Simulation summary

Measurements on unstrained Cs2O (R-3m) find a smallest direct gap of 2.2 eV (powder, 4.2 K, optical absorption). PBEsol predicts that Cs2O [R-3m] (+3% uniaxial strain along [1-100]) has a calculated minimum direct energy gap of 0.970 eV.
PBEsol gives In₅GaNAs₅ [#8] (-0.75% uniaxial strain parallel to [001]) an average volume per atom of 24.7 Å3/atom.
LDA gives Ga₃PAs₂ [#9] (+2.25% equibiaxial strain in (010)) a me* of 0.04 mₑ.
PBE+U predicts that Gd₂Co₃Ge₅ [#72] has a formation energy per atom of -0.56 eV per atom.
In experiments on Mg2Sn (antifluorite, Fm-3m) at ambient pressure, the highest zone-centre phonon is 221 cm⁻¹ (ceramic, 300 K, Raman spectroscopy). MACE-MPA-0 (machine-learned potential) gives antifluorite Mg₂Sn (at p = 2 GPa) (remark: without LO-TO splitting) a highest-frequency Γ mode without LO–TO splitting of 214 1/cm.
PBEsol gives ordered ZnSe₀.₅Te₀.₅ [#160] a directional harmonic mean hole mass ⟨1/mh*⟩⁻¹ of 0.240 mₑ.
r2SCAN gives natrite (Na₂CO₃) (-1% equibiaxial strain in (010)) a me* of 0.62 mₑ.
rSCAN predicts that gamma-CuI [#216] (remark: doubtful: it includes the strain energy of another functional's geometry) has an energy difference ΔE with respect to the P3̄m1 phase of 0.70 meV/atom.